{"compound": "Hf3ZrO8", "space_group": "P-4m2", "system": "-1.6% biaxial strain in the (100) plane", "method": "PBEsol", "remark": "doubtful", "harmonic mean of the directional hole effective masses [m₀]": 1.098}
{"compound": "SnSi2Ge3", "space_group": "I-4m2, no. 119", "method": "SCAN", "harmonic mean of the directional hole effective masses [m₀]": 0.070}
{"compound": "SiO2", "space_group": "Ima2", "system": "+1.6% biaxial strain in the (001) plane", "method": "WC", "remark": "doubtful", "harmonic mean of the directional hole effective masses [m₀]": 5.325}
{"compound": "Al2CS", "space_group": "R3m, no. 160", "method": "PBEsol", "harmonic mean of the directional hole effective masses [m₀]": 0.483, "arithmetic mean of the Voigt and Reuss shear moduli [GPa]": 59.65, "isotropic Young's modulus in the Voigt–Reuss–Hill (VRH) scheme [GPa]": 148.6, "second-order elastic constant C11 [GPa]": 224.0, "second-order elastic constant C12 [GPa]": 66.57}
{"compound": "ordered Sn0.2Ge0.1Si0.7", "space_group": "Cm, no. 8", "system": "+2% (010) biaxial strain, out-of-plane dimension fixed", "method": "PBE", "remark": "doubtful: the gap is so narrow that the bands may be inverted", "harmonic mean of the directional hole effective masses [m₀]": 0.134}
{"compound": "gallium phosphate", "space_group": "I-4, no. 82", "system": "[110] axis strained uniaxially by +2.4%", "method": "r2SCAN", "remark": "doubtful", "harmonic mean of the directional hole effective masses [m₀]": 4.822}
{"compound": "yttrium metaborate", "space_group": "Ibam, no. 72", "system": "(100) in-plane biaxial strain of +2.4%", "method": "PBEsol", "harmonic mean of the directional hole effective masses [m₀]": 2.125, "E_strain [meV atom⁻¹]": 12.97, "average in-plane stress (tensile positive) [GPa]": 8.509}
{"compound": "ordered GaTe0.25Se0.5S0.25", "space_group": "P3m1, no. 156", "method": "PBE+D3", "harmonic mean of the directional hole effective masses [m₀]": 0.558}
{"compound": "ordered Cd0.25Hg0.25Zn0.5S", "space_group": "P3m1, no. 156", "method": "r²SCAN+D3(BJ)", "harmonic mean of the directional hole effective masses [m₀]": 0.395}
{"compound": "ordered Ge0.5Si2.5N4", "space_group": "Pm, no. 6", "system": "(001) in-plane biaxial strain of +0.75%", "method": "GFN1-xTB (tight binding)", "harmonic mean of the directional hole effective masses [m₀]": 1.818, "E_strain [meV atom⁻¹]": 1.289, "average in-plane stress (tensile positive) [GPa]": 2.368}
{"compound": "Si2GeN4", "space_group": "P2_1/m, no. 11", "system": "+3.6% shear, axes [100] and [010]", "method": "WC", "harmonic mean of the directional hole effective masses [m₀]": 1.080}
{"compound": "Ta2InLuO8", "space_group": "P2, no. 3", "system": "(001) in-plane biaxial strain of +1.5%", "method": "r2SCAN", "remark": "doubtful", "harmonic mean of the directional hole effective masses [m₀]": 1.661}
{"compound": "ZrPtS4", "space_group": "P2/m", "system": "+3% uniaxial strain along [010]", "method": "LDA", "harmonic mean of the directional hole effective masses [m₀]": 0.463}
{"compound": "manganese dioxide", "space_group": "P4_2nm, no. 102", "system": "(001) in-plane biaxial strain of -2%", "method": "PBE", "harmonic mean of the directional hole effective masses [m₀]": 2.075, "largest local magnetic moment (spin contribution) [μB]": 2.507, "average in-plane stress (tensile positive) [GPa]": -7.853, "measured": "unstrained MnO2 (rutile, P42/mnm): ordered moment = 2.34 μB (for Mn, neutron scattering)"}
{"compound": "ScGaCu2O4", "space_group": "P-3m1, no. 164", "method": "r2SCAN", "remark": "doubtful", "harmonic mean of the directional hole effective masses [m₀]": 1.908}
{"compound": "Sn3S4Se2", "space_group": "Cm, no. 8", "system": "(001) in-plane biaxial strain of -2.25%", "method": "LDA", "harmonic mean of the directional hole effective masses [m₀]": 0.639}
{"compound": "AlBN2", "space_group": "R3m", "method": "WC", "harmonic mean of the directional hole effective masses [m₀]": 0.671}
{"compound": "SnTiMg4O8", "space_group": "F-43m, no. 216", "method": "r2SCAN", "harmonic mean of the directional hole effective masses [m₀]": 1.063}
{"compound": "BaPbZr2O6", "space_group": "P4/mmm", "method": "r2SCAN", "remark": "doubtful", "harmonic mean of the directional hole effective masses [m₀]": 1.550}
{"compound": "ordered In1.5Al0.5O3", "space_group": "R3, no. 146", "system": "+3% shear, axes [11-20] and [0001]", "method": "PBE", "remark": "doubtful", "harmonic mean of the directional hole effective masses [m₀]": 2.509}
{"compound": "ordered Sr0.5Ca0.5Mo0.5W0.5O4", "space_group": "I-4, no. 82", "system": "(001) in-plane biaxial strain of +2%", "method": "PBE", "remark": "doubtful", "harmonic mean of the directional hole effective masses [m₀]": 2.721}
{"compound": "Al2InN3", "space_group": "Cc, no. 9", "system": "(001) in-plane biaxial strain of -2.25%", "method": "PBEsol", "harmonic mean of the directional hole effective masses [m₀]": 0.794, "E_strain [meV atom⁻¹]": 15.16, "average in-plane stress (tensile positive) [GPa]": -9.193}
{"compound": "InGa2AlO6", "space_group": "Cm", "system": "+1.5% shear strain between [001] and [010]", "method": "PBE", "harmonic mean of the directional hole effective masses [m₀]": 3.402, "E_strain [meV atom⁻¹]": 0.291, "stress in shear [GPa]": 0.521}
{"compound": "MgGeO2", "space_group": "Cmc2_1, no. 36", "system": "[010] axis strained uniaxially by +0.75%", "method": "rev-vdW-DF2", "harmonic mean of the directional hole effective masses [m₀]": 0.980, "E_strain [meV atom⁻¹]": 0.103, "σ (uniaxial, tension positive) [GPa]": 0.568}
{"compound": "ScTaO4", "space_group": "P-4m2", "system": "on the lattice of YTaO4", "method": "r2SCAN", "harmonic mean of the directional hole effective masses [m₀]": 1.629}
{"compound": "ordered PbSe0.6Te0.4", "space_group": "C2/m, no. 12", "method": "PBEsol", "remark": "doubtful: it relaxed to a cell whose proportions differ from the given one's by over 8%", "harmonic mean of the directional hole effective masses [m₀]": 0.108}
{"compound": "γ-HMnO2", "system": "+0.75% shear, axes [100] and [010]", "method": "PBEsol", "harmonic mean of the directional hole effective masses [m₀]": 1.685, "largest local magnetic moment (spin contribution) [μB]": 3.459, "E_strain [meV atom⁻¹]": 0.103, "stress in shear [GPa]": 0.509}
{"compound": "TiGeSi2O8", "space_group": "P3m1, no. 156", "method": "PBEsol+U", "remark": "doubtful", "harmonic mean of the directional hole effective masses [m₀]": 1.905}
{"compound": "WMoS3Se", "space_group": "P3m1", "system": "+2.4% biaxial strain in the (0001) plane", "method": "LDA", "harmonic mean of the directional hole effective masses [m₀]": 0.639}
{"compound": "SnZrBa2O6", "space_group": "P4/mmm, no. 123", "system": "[100] axis strained uniaxially by +1%", "method": "rSCAN", "harmonic mean of the directional hole effective masses [m₀]": 1.385, "E_strain [meV atom⁻¹]": 1.059, "σ (uniaxial, tension positive) [GPa]": 2.587}
{"compound": "Zr2PbSrO6", "space_group": "I-42m, no. 121", "system": "(001) in-plane biaxial strain of -1.5%", "method": "PBEsol", "remark": "doubtful", "harmonic mean of the directional hole effective masses [m₀]": 1.304}
{"compound": "ordered In0.25Ga0.75Se0.5S0.5", "space_group": "P3m1, no. 156", "system": "(0001) in-plane biaxial strain of +2%", "method": "LDA", "harmonic mean of the directional hole effective masses [m₀]": 0.163, "E_strain [meV atom⁻¹]": 6.621, "average in-plane stress (tensile positive) [GPa]": 2.212}